AlAuMg in No. 216 was studied in BEEF-vdW, where its volume equals 21 Å³ per atom.
Within PET-OMat-S+D3(BJ) (machine-learned potential), AgCaITe in No. 166 is found to have a volume of 31 Å³ per atom.
CdHfO₄Zn in No. 38 was studied in MACE-MPA-0 (machine-learned potential), where its volume equals 13 Å³ per atom.
CaCu₄Zn₂ in No. 139 was studied in HISS, where its volume equals 15 Å³ per atom.
Al₂Sc in No. 191 was studied in PET-OMAD-S (machine-learned potential), where its volume equals 18 Å³ per atom.
Within PET-OMat-S (machine-learned potential), InGaAl2N4 in P-42m (at 2.5 GPa) is found to have a volume of 12 Å³ per atom.
Ag₂Ga₂Mg₂S₃Se₃ in No. 1 was studied in r²SCAN0, where its volume equals 23 Å³ per atom.
Within PET-OMAD-S+D3(BJ) (machine-learned potential), CsLiNaP in No. 160 is found to have a volume of 27 Å³ per atom.
B2 InRh (biaxially strained by -1% in the (001) plane) was studied in r²SCAN+rVV10, where its volume equals 16 Å³ per atom. As measured, unstrained InRh (Pm-3m) has a volume of 16.32 Å³/atom (diffraction).
CsH₅K₄ in No. 12 (biaxially strained by -1% in the (001) plane) was studied in DFT (r2SCAN), where its volume equals 24 Å³ per atom.
ZrHf2B6 in P6/mmm was studied in PET-OMAD-S (machine-learned potential), where its volume equals 10 Å³ per atom.
SrPb3S4 in R-3m (+0.5% uniaxial strain along [1-100]) was studied in DFT (PBEsol), where its volume equals 26 Å³ per atom.
SSe₅TiZr₂ in No. 8 was studied in r²SCAN+D3(BJ), where its volume equals 24 Å³ per atom.
Within DFT (r2SCAN), CSi₆Sn in No. 111 is found to have a volume of 19 Å³ per atom.
Cu₃Ta in No. 225 was studied in DFT (PBEsol), where its volume equals 13 Å³ per atom.
Zn4CuSi in P4/mmm was studied in DFT (r2SCAN), where its volume equals 16 Å³ per atom.
Within hybrid DFT (HSE06), Cl₆SrTh in No. 148 is found to have a volume of 35 Å³ per atom.
BiCaLi in No. 139 was studied in optB86b-vdW, where its volume equals 27 Å³ per atom.
HfPtSi in No. 216 (under uniaxial strain of +2% in the [001] direction) was studied in DFT (r2SCAN), where its volume equals 19 Å³ per atom. As measured, unstrained HfPtSi (Pnma) has a volume of 15.91 Å³/atom (diffraction).
Within PET-OMat-S (machine-learned potential), Ga3Al3P2Sb4 in P3m1 is found to have a volume of 27 Å³ per atom.
Within PET-MAD-S 1.6 (machine-learned potential), Be₂SSe in No. 115 is found to have a volume of 16 Å³ per atom.
AgNiY in No. 63 was studied in PET-OMat-S (machine-learned potential), where its volume equals 19 Å³ per atom.
Within DFT-LDA, PbS₂Se₂Sn₃ in No. 65 is found to have a volume of 25 Å³ per atom.
Within DFT-LDA, A15 AuNb₃ is found to have a volume of 17 Å³ per atom. Experiment gives it a volume of 17.56 Å³/atom (diffraction).